HSE12s run on Ag2HgGeS3Se (Cm) finished: volume = 24.1 Å³ per atom
DFT-HSE06 run on tetragonal Cu1 Sc1 Te2 (P-421m, #113) finished: volume = 25.2 Å³ per atom
r2SCAN+D3(BJ) run on orthorhombic phosphorus trifluoride (PF3) (Ama2, #40) finished: volume = 17.3 Å³ per atom
DFT-HSE06 run on rhombohedral O3 Sb1 Y1 (R3m, #160) finished: volume = 17.8 Å³ per atom
SevenNet-0 (machine-learned potential) run on tetragonal Ba1 O4 Pb3 (I4mm, #107), +1.5% strain applied along the [100] axis finished: volume = 21.4 Å³ per atom
DFT-PBEsol run on trigonal Ca1 Ge2 In2 (P-3m1, #164) finished: volume = 24.4 Å³ per atom
DFT-HSE06 run on tetragonal Au1 Cd4 (I4/mmm, #139) (remark: doubtful: this method may have relaxed the cell to another structure than the given one) finished: volume = 20.9 Å³ per atom
EAM (force field) run on cubic Au3 Cu1 (Pm-3m, #221) finished: volume = 15.3 Å³ per atom; vs expt.: volume = 15.58 Å³/atom (diffraction)